{"formula": "Ti6In2N", "sg": "P-3m1, No. 164", "xc": "PET-OMat-S (machine-learned potential)", "volume [Å3/atom]": 16.4}
{"formula": "CsBiSTe", "sg": "R3m, No. 160", "xc": "LDA", "volume [Å3/atom]": 33.7}
{"formula": "LiMgPdSn-type CrFeCoGa", "xc": "r²SCAN", "remark": "doubtful: the cells may be in different spin or electronic states, so their differences needn't come from the stated change", "volume [Å3/atom]": 12.6}
{"formula": "chalcopyrite ZnGeSb2", "sg": "I-42d, No. 122", "xc": "HISS", "volume [Å3/atom]": 28.1}
{"formula": "Zr4InB2Se", "sg": "P-6m2", "xc": "vdW-DF3-opt1", "volume [Å3/atom]": 18.3}
{"formula": "Mg3ZnO4", "sg": "Pmmm", "case": "at 4 GPa", "xc": "PBEsol", "volume [Å3/atom]": 9.2}
{"formula": "ordered Sn0.5Si1.5GeN4", "sg": "Pm, No. 6", "xc": "PET-OMAD-S+D3(BJ) (machine-learned potential)", "volume [Å3/atom]": 11.7}
{"formula": "Cs2MgC2O6", "sg": "R-3m, No. 166", "xc": "PET-OMAD-S+D3(BJ) (machine-learned potential)", "remark": "doubtful: it relaxed to a cell whose proportions differ from the given one's by over 8%", "volume [Å3/atom]": 14.3}
{"formula": "K2AgRhF6", "sg": "Fm-3m, No. 225", "xc": "BLYP", "volume [Å3/atom]": 17.2}
{"formula": "Nb2AuC", "sg": "P63/mmc, No. 194", "xc": "HSE06", "volume [Å3/atom]": 14.8}
{"formula": "KBC", "sg": "P63/mmc", "xc": "HSEsol", "volume [Å3/atom]": 11.2}
{"formula": "ZrPbO4", "sg": "I41md", "xc": "PBEsol", "volume [Å3/atom]": 13.4}
{"formula": "HfCuAg", "sg": "I4mm, No. 107", "xc": "vdW-DF-C09", "volume [Å3/atom]": 16.3}
{"formula": "CoSn2", "sg": "I4/mcm, No. 140", "xc": "BEEF-vdW", "volume [Å3/atom]": 18.8, "experiment": "volume 18.42 Å³/atom (diffraction)"}
{"formula": "Sr2H4SeS3", "sg": "Cm", "case": "-1% uniaxial strain along [001]", "xc": "PET-OMat-S+D3(BJ) (machine-learned potential)", "volume [Å3/atom]": 21.7}
{"formula": "AgCuGa2Se4", "sg": "I-42m, No. 121", "xc": "vdW-DF-cx", "volume [Å3/atom]": 23.7}
{"formula": "HfPt2Ga", "sg": "P63/mmc, No. 194", "xc": "HSE06", "volume [Å3/atom]": 17.0}
{"formula": "In5PAs4", "sg": "I-4m2", "case": "+2.4% biaxial strain in the (001) plane", "xc": "LDA", "volume [Å3/atom]": 27.6}
{"formula": "TiPd", "sg": "P21/m, No. 11", "xc": "PBEsol", "volume [Å3/atom]": 15.1, "experiment": "TiPd (Pm-3m): volume 16.08 Å³/atom (diffraction)"}
{"formula": "TaVMoS6", "sg": "P3m1, No. 156", "xc": "r2SCAN+D3(BJ)", "remark": "doubtful", "volume [Å3/atom]": 18.2}
{"formula": "In2Ga3P4Sb", "sg": "R3m", "case": "+0.8% biaxial strain in the (0001) plane", "xc": "PBE0", "volume [Å3/atom]": 24.4}
{"formula": "HfGe5N8", "sg": "I-4, No. 82", "xc": "r²SCAN", "volume [Å3/atom]": 12.0}
{"formula": "ZnInAlSeTe3", "sg": "P1, No. 1", "xc": "optB88-vdW", "volume [Å3/atom]": 31.4}
{"formula": "CsKNa2Te2", "sg": "P4mm", "xc": "PET-OMat-S (machine-learned potential)", "volume [Å3/atom]": 39.0}
{"formula": "MgCo2In", "sg": "Fm-3m", "xc": "r²SCAN", "volume [Å3/atom]": 13.9}
{"formula": "ordered CaCuP0.5As0.5", "sg": "P-6m2, No. 187", "case": "+0.8% [1-100] uniaxial strain", "xc": "PBEsol", "volume [Å3/atom]": 18.7}
{"formula": "chalcopyrite MgSiAs2", "case": "under biaxial strain of -1.5% in the (001) plane", "xc": "SevenNet-l3i5+D3(BJ) (machine-learned potential)", "volume [Å3/atom]": 23.0}
{"formula": "rutile MgF2", "sg": "P42/mnm", "case": "started as Pnnm", "xc": "WC", "volume [Å3/atom]": 11.2, "experiment": "volume 10.88 Å³/atom (diffraction)"}
{"formula": "wurtzite Si0.5Ge0.5", "sg": "P63mc, No. 186", "case": "under biaxial strain of +1.2% in the (0001) plane", "xc": "PBEsol", "volume [Å3/atom]": 21.6}
{"formula": "L10 ZnPt", "sg": "P4/mmm", "xc": "r²SCAN", "volume [Å3/atom]": 14.2, "experiment": "volume 14.40 Å³/atom (diffraction)"}
{"formula": "ordered Cu5Sn0.5Ge0.5", "sg": "C2/m, No. 12", "case": "at p = 1.5 GPa", "xc": "PBEsol", "volume [Å3/atom]": 12.3}
{"formula": "YZnSbS", "sg": "R-3m", "xc": "rVV10", "volume [Å3/atom]": 25.3}